Pb2HgZnS4 [P3m1, No. 156], with the lattice vectors of Cd2HgZnS4; HISS; calculated lowest direct band-gap energy E_dir 1.776 eV
Sc2Cu2S2TeSe [Cm]; HSE06; calculated lowest direct band-gap energy E_dir 1.372 eV
ZnIn3AsTe4 [P1, No. 1], with the lattice vectors of ZnIn3AsSe4; HISS; calculated lowest direct band-gap energy E_dir 2.145 eV
M'-YTaO4 [P2/c], +2% biaxial strain in the (100) plane; GLLB-SC; calculated lowest direct band-gap energy E_dir 7.023 eV; vs measured: unstrained YTaO4 (C2/c): optical gap = 5.0 eV (single crystal, absorption edge from Tauc plots of polarized transmittance)
monoclinic Ba2BiSbO6, +3% uniaxial deformation along [100]; rVV10; calculated lowest direct band-gap energy E_dir 2.411 eV
Pb5SSe4 [C2/m, No. 12]; r²SCAN; calculated lowest direct band-gap energy E_dir 0.669 eV
BaCa2F6 [Immm, No. 71], with the lattice vectors of BaPb2F6; OFR2; calculated lowest direct band-gap energy E_dir 6.076 eV
Ca2SeH2 [I4/mmm, No. 139], with the lattice vectors of Sr2SeH2; HSE06; calculated lowest direct band-gap energy E_dir 2.906 eV
Ag2Ga2SeSTe2 [C2, No. 5], +0.5% equibiaxial strain in (001); GW (G0W0 from r2SCAN); calculated lowest direct band-gap energy E_dir 1.439 eV
Ba2PbF6 [Immm]; HSE06; calculated lowest direct band-gap energy E_dir 6.765 eV
InBiSe [P21/m]; HSE06+D3(BJ); calculated lowest direct band-gap energy E_dir 1.351 eV; hole effective mass (harmonic mean over directions) 0.364 m_0; Voigt–Reuss–Hill shear modulus 12.05 GPa; Young's modulus (Voigt–Reuss–Hill average) 30.77 GPa; Poisson's ratio (Voigt–Reuss–Hill average) 0.277
AgInTe2O8 [C2/m], -1.5% biaxial strain in the (001) plane; r²SCAN; calculated lowest direct band-gap energy E_dir 0.519 eV